## anticotunnite Li$_2$O, under 16 GPa
DD-RSH-CAM results
calculated E$_g$: 11.20 eV
observed: Li2O (Fm-3m) at ambient pressure: band gap 8.0 eV (single crystal)

## Ru6Cu2IrCo6 [Cm], -1.6% uniaxial strain along [001]
r2SCAN meta-GGA results
remark: not the ground state
mean atomic volume: 12.5 Å3/atom

## HoSH [P-6m2]
DFT (PBEsol) results
formation energy from the elements: -1.53 eV/atom

## NbN [I41md]
r2SCAN meta-GGA results
VRH shear modulus G: 245.2 GPa
polycrystalline Young's modulus (Hill): 590.2 GPa
stiffness matrix element C11: 726.6 GPa
stiffness matrix element C12: 151.6 GPa
stiffness matrix element C13: 146.5 GPa
observed: NbN (hexagonal epsilon-NbN, P63/mmc): shear modulus 200.5 GPa (ceramic, 300 K, ultrasonic interferometry); NbN (hexagonal): Young's modulus 480 GPa

## MgGeF$_6$ [P$\bar{3}$1c, #163]
MN12-SX results
calculated E$_g$: 8.53 eV

## MgCaSr$_2$Cl$_8$ [Cmmm, #65], under biaxial strain of +1% in the (100) plane
HSE06 hybrid DFT results
calculated minimum vertical band gap: 6.170 eV
E$_{strain}$: 1.038 meV per atom
average in-plane normal stress (+ tensile, − compressive): 0.670 GPa

## NaF2H [R-3m]
HSE06@PBE results
calculated E$_g$: 9.15 eV

## FeRh$_5$ [P4/mmm, #123]
r2SCAN meta-GGA results
remark: not the ground state
D(E) averaged from about 0.2 eV below to about 0.2 eV above E$_F$: 1.158 states/eV per atom
near-E$_F$ spin polarization: -1.91 %
largest local magnetic moment (spin contribution): 3.343 Bohr magnetons

## SnZrHf$_2$S$_8$ [P1, #1], under 1 GPa
HSE06+D3(BJ) results
calculated E$_g$: 1.33 eV

## Ni$_2$Co$_3$ [P4/mmm, #123], under biaxial strain of +1.5% in the (110) plane
DFT (PBEsol) results
lattice constant a: 2.430 Å
lattice parameter c: 17.84 Å
ρ: 9.278 g/cc
average distance from each atom to its closest neighbor: 2.430 Å
shortest bond length from Co to its first coordination sphere: 2.430 Å
distance from Co to its farthest first-shell neighbor: 2.507 Å

## Al$_2$AgBa$_2$O$_6$ [C2/m, #12]
r2SCAN meta-GGA results
D(E) averaged from about 0.4 eV below to about 0.4 eV above E$_F$: 0.188 states/eV per atom

## C$_8$H$_7$Cl$_4$N$_2$O$_2$ [P2$_1$/m, #11]
rVV10 results
remark: without LO-TO splitting
highest-frequency Γ mode without LO–TO splitting: 3395 cm⁻¹

## Pb5SnZnSe7 [R3m]
DFT (PBEsol) results
calculated minimum vertical band gap: 0.719 eV

## Pd7Cd [Fm-3m], +2.4% biaxial strain in the (110) plane
HISS results
D(E) averaged from about 0.2 eV below to about 0.2 eV above E$_F$: 0.814 states/eV per atom
E$_{strain}$: 7.649 meV per atom
average in-plane normal stress (+ tensile, − compressive): 3.426 GPa

## ScTi2VO6 [R3], R3 order with 100% unlike pairs
mBEEF results
calculated E$_g$: 0.00 eV

## chalcopyrite MgSiAs$_2$ [I$\bar{4}$2d, #122], sheared by +2.25% between the [100] and [001] axes
TASK results
energy at which optical absorption first reaches 10 per micrometre: 3.320 eV
R(589 nm): 23.75 %
n(589 nm): 2.901
extinction coefficient k at 589 nm: 0.000
n(193 nm): 1.900
extinction coefficient k at 193 nm: 2.460

## AlCuPtSc [F$\bar{4}$3m, #216]
r2SCAN meta-GGA results
D(E) averaged from about 0.2 eV below to about 0.2 eV above E$_F$: 0.441 states/eV per atom
average Fermi velocity: 5.913 10⁵ m/s
VRH shear modulus G: 39.96 GPa
polycrystalline Young's modulus (Hill): 109.8 GPa
stiffness matrix element C11: 180.1 GPa
stiffness matrix element C12: 127.8 GPa

## GaPt$_6$Ta [P4/mmm, #123]
PET-OMat-S (machine-learned potential) results
lowest optical phonon frequency at Γ (imaginary shown as negative): 72.85 cm⁻¹

## BaSnO3 [R-3], at 10 GPa
rigid-ion Morse (force field) results
mean atomic volume: 14.9 Å3/atom
observed: BaSnO3 (Pm-3m) at ambient pressure: volume 13.87 Å³/atom (diffraction)

## SnCdNaKS$_4$ [I$\bar{4}$, #82], I$\bar{4}$ configuration, 33% heteroatomic pairs
DFT (PBEsol) results
formation energy from the elements: -0.72 eV/atom

## W$_2$NiCoP$_4$ [P$\bar{3}$m1, #164]
DFT (PBEsol) results
D(E) averaged from about 0.2 eV below to about 0.2 eV above E$_F$: 0.319 states/eV per atom

## trigonal GeZnSi₂O₆ [No. 156]
DFT-LDA results
remark: doubtful: it includes the strain energy of another functional's geometry
formation energy from the elements: -1.86 eV/atom

## C$_2$HgN$_2$ [I$\bar{4}$2d, #122], under 4 GPa
DFT-LDA results
calculated minimum vertical band gap: 4.492 eV

## Mn3Sn2 [Pnma], -2.25% biaxial strain in the (001) plane
PET-OMat-S (machine-learned potential) results
E$_{strain}$: 6.912 meV per atom
average in-plane normal stress (+ tensile, − compressive): -2.884 GPa

## Co$_2$RuTa [P4/mmm, #123], +2.4% axial strain along [100] at fixed cross-section
DFT (PBEsol) results
lowest optical phonon frequency at Γ (imaginary shown as negative): 137.1 cm⁻¹

## WIr2 [C2/m], on the lattice of WCo2
r2SCAN meta-GGA results
D(E) averaged from about 0.2 eV below to about 0.2 eV above E$_F$: 0.578 states/eV per atom

## Sc$_3$C$_2$ [P$\bar{3}$m1, #164]
PET-MAD-S 1.6 (machine-learned potential) results
remark: doubtful: it relaxed to a cell whose proportions differ from the given one's by over 8%
formation energy from the elements: -0.63 eV/atom

## Y$_5$N [R$\bar{3}$m, #166]
PET-OMAD-S (machine-learned potential) results
lowest optical phonon frequency at Γ (imaginary shown as negative): 35.55 cm⁻¹

## Sn$_2$Ga$_2$Y$_2$N [I4/mmm, #139]
PET-MAD-S 1.6 (machine-learned potential) results
remark: without LO-TO splitting
highest-frequency Γ mode without LO–TO splitting: 555 cm⁻¹

## Ga$_3$Zn$_3$Hf [R$\bar{3}$m, #166], under biaxial strain of -1.5% in the (0001) plane
r2SCAN meta-GGA results
strain component in the direction normal to (0001): 0.691 %

## hexagonal Sc₃Ti₃FeBiSb [P6̄, hexagonal]
r2SCAN meta-GGA results
mean atomic volume: 20.6 Å3/atom

## In$_2$LaNaI$_6$ [R3, #146], -4.5% axial strain along [0001] at fixed cross-section
r2SCAN meta-GGA results
hole conductivity effective mass (directional harmonic mean): 1.667 m_e
E$_{strain}$: 4.367 meV per atom
applied uniaxial stress (σ > 0 for tension): -0.696 GPa